First-principles data

Within AM05, ZrO2 (zirconium oxide) in Pca2_1 (remark: doubtful: it includes the strain energy of another functional's geometry) is found to have an E_f of -3.47 eV/atom. Measurements on ZrO2 (monoclinic, P21/c) find a formation enthalpy of -262.3 kcal/mol (298 K). a (0001)-oriented alpha2-Ti3Ga surface (11.5 Å thick) was studied in r²SCAN+SOC (remark: doubtful: it includes the strain energy of another functional's geometry), where its surface energy per unit area equals 2.11 J/m^2. Within r²SCAN+rVV10, ordered Sn0.5Ge0.5O in P4mm is found to have a compression modulus of 52 GPa. Within DFT-PBEsol, PbSi2 (lead silicide) in P-6m2 (remark: doubtful: it includes the strain energy of another functional's geometry) is found to have an E_f of 0.37 eV/atom. The neutral point defect As_N (site 3 of 4) in ordered Ga2.5Al0.5N2As in P3m1 (36 atoms per supercell, pure elements as reference) was studied in MACE-MPA-0 (machine-learned potential), where its formation enthalpy equals 1.81 eV. A neutral Se vacancy (next to 3 W) in WMoSe4 in P-6m2 (under -1.6% of biaxial strain in the (0001) plane, 24-atom cell, from the pure elements) was studied in PBE+D3(BJ), where its formation enthalpy equals 2.92 eV. Within PET-OMat-S (machine-learned potential), the (11-20) surface of YCuTe2 in P3m1 (8.6 Å film) is found to have a surface energy per unit area of 0.42 J/m^2. ilmenite-type MgTiO3 was studied in DFT-PBEsol, where its lattice parameter a equals 5.050 Å, its length of lattice vector c equals 13.85 Å, its density equals 3.913 g/cm3, its mean nearest-neighbour distance equals 1.901 Å and its shortest interatomic distance equals 1.865 Å. In the lab, MgTiO3 (R-3) shows a = 5.054, c = 13.905 Å (geikielite, powder, 298 K, after cooling from 890 C, X-ray diffraction) and a density of 3.91 g/cm³ (298 K). Within DFT-r2SCAN, the neutral point defect Ga_Al (site 2 of 3) in ordered Ga0.5Al0.5N in Cm (36 atoms per supercell, pure elements as reference) is found to have a formation enthalpy of 1.97 eV. The point defect As_Ge in ordered Sn0.5Ge0.5 in P6_3mc (1-in-18 replacement) was studied in DFT-PBEsol (remark: doubtful), where its electronic DOS in a window of about ±0.4 eV centered on the Fermi energy equals 0.148 states/eV per atom. Within r²SCAN+SOC, Nb3CN2 in Amm2 (remark: doubtful: it includes the strain energy of another functional's geometry) is found to have an E_f of -0.99 eV/atom. Within PET-OMat-S (machine-learned potential), the neutral point defect S_Au (site 1 of 2) in Au2SnS3 (gold tin sulfide) in Cc (36 atoms per supercell, pure elements as reference) is found to have a formation enthalpy of 1.37 eV. Within MACE-MPA-0 (machine-learned potential), ordered Sr0.5Ca0.5O in P-6m2 is found to have an E_f of -2.85 eV/atom. Within revPBE, Cs2MnHF5 in I4mm (remark: doubtful: it includes the strain energy of another functional's geometry) is found to have a mixing energy relative to Cs2MnF6 and Cs2MnH6 in the Fm-3m structure of -22.04 meV per atom. Within PET-MAD-S 1.6 (machine-learned potential), the neutral point defect Cu_i in Pb6SiO8 in P6_3mc (30 atoms per supercell, pure elements as reference) is found to have a formation enthalpy of 1.36 eV. a (001)-oriented rock-salt SnSe surface in Fm-3m (6.0 Å thick) was studied in LAK, where its conduction band minimum below the vacuum level equals 2.88 eV. As measured, SnSe (orthorhombic (GeS-type, Pnma)) has an electron affinity of 4.03 eV ((100) face, photoemission plus optical absorption). ordered Cd0.5Zn0.5O in P3m1 was studied in DFT-r2SCAN, where its E_f equals -1.37 eV/atom. A neutral O vacancy (3-fold site) in NaLiTaNbO6 in R3 (40-atom cell) was studied in DFT-PBEsol, where its calculated widest DOS gap near the Fermi level EF equals 2.795 eV and its calculated gap between the highest occupied and lowest unoccupied levels equals 0.175 eV. Within DFT-PBEsol, a (001)-oriented MnP-type MoAs surface (6.4 Å thick) is found to have a surface energy per unit area of 2.05 J/m^2. Within SevenNet-l3i5 (machine-learned potential), Nb3AsP2 in C2 is found to have an isotropic shear modulus μ (Hill approximation) of 94.17 GPa, an aggregate Young's modulus Y (VRH) of 240.8 GPa and a Poisson's ratio (Voigt–Reuss–Hill average) of 0.278. Within DFT-PBEsol, hcp Cd is found to have an electronic DOS in a window of about ±0.2 eV centered on the Fermi energy of 0.216 states/eV per atom and a mean magnitude of the group velocity on the Fermi surface of 14.39 10⁵ m/s. Within PBE+D3, the point defect Sb_Se (site 2 of 2) in ordered ZnS0.4Se0.4Te0.2 in Imm2 (1-in-6 replacement) (remark: doubtful: it includes the strain energy of another functional's geometry) is found to have a substitution energy of 2.60 eV. Within DFT-PBEsol, the (110) surface of VPtNi in Pmmm (6.4 Å film) is found to have a mean nearest-neighbour distance of 2.494 Å, a z_max − z_min of the slab's atomic positions of 4.238 Å and a shortest interatomic distance of 2.398 Å. Within DFT-PBE, a (110)-oriented intermetallic Fe2RuPb surface in Fm-3m (4.3 Å thick) is found to have an electronic DOS in a window of about ±0.2 eV centered on the Fermi energy of 1.015 states/eV per atom, an electron spin polarization in an energy window around EF of -31.27 % and a maximum site-projected spin moment of 2.650 μB.